Computed values

Q: What does PBEsol give for monoclinic NbW2CN2 (Cm, monoclinic)?
A: The formation energy is -0.69 eV/atom.

Q: What does r2SCAN give for monoclinic Sc3GaBAl3N8 (Pm, monoclinic)?
A: The formation energy is -1.37 eV/atom.

Task: estimate the r2SCAN+rVV10 result for α-SnSe (Pnma, orthorhombic).
Answer: formation energy -0.47 eV/atom
Experimentally, it has a formation enthalpy of -0.472 eV/atom.

Task: estimate the PBE+D3(BJ) result for Ga2TeSe (P-3m1).
Answer: formation energy -0.40 eV/atom

Q: What does PET-OMAD-S (machine-learned potential) give for monoclinic Ca2As5P (Cm, monoclinic)?
A: The formation energy is -0.59 eV/atom.

Q: What does PBEsol give for orthorhombic W2MoSi6 (Fmmm, orthorhombic)?
A: The formation energy is -0.50 eV/atom.

Q: What does PBE give for rhombohedral CaNiPI (R3m, rhombohedral) (remark: doubtful: it includes the strain energy of another functional's geometry)?
A: The formation energy is -0.75 eV/atom.

Task: estimate the r2SCAN result for monoclinic Ge2BiSbTe5 (Cm, monoclinic).
Answer: formation energy -0.07 eV/atom

Task: estimate the SevenNet-0 (machine-learned potential) result for monoclinic Li4H3O3Br (P2_1/m, monoclinic).
Answer: formation energy -1.62 eV/atom

Q: What does WC give for monoclinic CSi7 (Cm, monoclinic) (remark: doubtful: it includes the strain energy of another functional's geometry)?
A: The formation energy is 0.15 eV/atom.

Task: estimate the PET-MAD-S 1.6 (machine-learned potential) result for cubic Ag3CuI4 (P-43m, cubic).
Answer: formation energy -0.39 eV/atom

Task: estimate the PET-OMAD-S (machine-learned potential) result for chalcopyrite LiInSe2.
Answer: formation energy -0.84 eV/atom

Task: estimate the PBE+D3(BJ) result for monoclinic SnGeSi (C2/m, monoclinic) (remark: doubtful: it includes the strain energy of another functional's geometry).
Answer: formation energy 0.08 eV/atom

Task: estimate the PBEsol result for CsHfBr3 (P63/mmc).
Answer: formation energy -1.45 eV/atom

Q: What does PET-OMat-S (machine-learned potential) give for tetragonal IrCoCdSi (P4mm, tetragonal)?
A: The formation energy is -0.28 eV/atom.

Task: estimate the PBE result for NbCo3 (P63/mmc).
Answer: formation energy -0.19 eV/atom
When NbCo3 (phase not stated) is measured, the formation enthalpy is -0.153 eV/atom (298 K).

Q: What does SevenNet-0 (machine-learned potential) give for orthorhombic Ge2N2O (Cmc2_1, orthorhombic)?
A: The formation energy is -0.59 eV/atom.

Task: estimate the r2SCAN result for HfTiO4 (P2/c) (remark: doubtful: it includes the strain energy of another functional's geometry).
Answer: formation energy -3.53 eV/atom
Measurements on HfTiO4 (orthorhombic alpha-PbO2 type, disordered, Pbcn) find a formation enthalpy of -2034 kJ/mol, or -3.513 eV/atom (powder, 298 K, oxide-melt solution calorimetry with tabulated oxide enthalpies).

Task: estimate the PBEsol result for monoclinic TiPdSi2 (P2_1/m, monoclinic) (remark: doubtful: it includes the strain energy of another functional's geometry).
Answer: formation energy -0.55 eV/atom

Task: estimate the PBE result for orthorhombic InAlO3 (Imma, orthorhombic).
Answer: formation energy -2.18 eV/atom

Task: estimate the MACE-MPA-0 (machine-learned potential) result for CaCu5-type LaCo5.
Answer: formation energy -0.01 eV/atom

Q: What does SevenNet-l3i5 (machine-learned potential) give for rhombohedral Mg2CdZn3O6 (R3, rhombohedral)?
A: The formation energy is -1.76 eV/atom.

Q: What does PBEsol give for a sheet of Ge8S2Te5Se?
A: The formation energy is -0.06 eV/atom.

Task: estimate the LDA result for tetragonal NbAs (I4_1md, tetragonal).
Answer: formation energy -0.77 eV/atom

Q: What does r2SCAN+rVV10 give for YAlGaN3 (Cc) (remark: doubtful: it includes the strain energy of another functional's geometry)?
A: The formation energy is -1.41 eV/atom.

Task: estimate the MACE-MPA-0 (machine-learned potential) result for rhombohedral GeBiSbTe4 (R3m, rhombohedral) (remark: doubtful: it includes the strain energy of another functional's geometry).
Answer: formation energy -0.18 eV/atom

Q: What does PW91 give for La3BiSc2Al2O12 (P-4) (remark: doubtful: it includes the strain energy of another functional's geometry)?
A: The formation energy is -3.20 eV/atom.

Q: What does LDA give for tetragonal LaCoSi (P4/nmm, tetragonal) (remark: doubtful: it includes the strain energy of another functional's geometry)?
A: The formation energy is -0.72 eV/atom.

Q: What does LDA give for orthorhombic CuAlSnO4 (Imma, orthorhombic)?
A: The formation energy is -1.82 eV/atom.

Task: estimate the PBEsol result for tetragonal Zn2BVAs4 (I-4, tetragonal).
Answer: formation energy 0.09 eV/atom

Q: What does PET-MAD-S 1.6 (machine-learned potential) give for a 2D sheet of HfZr2SeS5?
A: The formation energy is -1.77 eV/atom.

Task: estimate the PBE+D4 result for orthorhombic Sb2Se3 (Pnma, orthorhombic) (remark: doubtful: it includes the strain energy of another functional's geometry).
Answer: formation energy -0.26 eV/atom
When it is measured, the formation enthalpy is -127.6 kJ/mol (orthorhombic, 298 K).